How well do first-principles methods describe arsenopyrite FeAsS?

### Volume
| source | value | notes |
|---|---|---|
| PBEsol | 13.88 Å³/atom | calculated |
| PET-OMAD-S (machine-learned potential) | 13.91 Å³/atom | calculated |
| CHGNet 0.3.0 (machine-learned potential) | 14.53 Å³/atom | calculated |
| r2SCAN+rVV10 | 14.09 Å³/atom | calculated |
| PET-MAD-S 1.6 (machine-learned potential) | 14.24 Å³/atom | calculated |
| MACE-MPA-0 (machine-learned potential) | 14.4 Å³/atom | calculated |
| PBE | 14.45 Å³/atom | calculated |
| r2SCAN | 14.22 Å³/atom | calculated |
| LDA | 13.58 Å³/atom | calculated |
| WC | 14.17 Å³/atom | calculated |
| r2SCANh | 14.06 Å³/atom | calculated |
| SevenNet-l3i5 (machine-learned potential) | 14.48 Å³/atom | calculated |
| rev-vdW-DF2 | 14.49 Å³/atom | calculated |
| PET-OMat-S (machine-learned potential) | 14.48 Å³/atom | calculated |
| experiment | 14.62 Å³/atom | diffraction |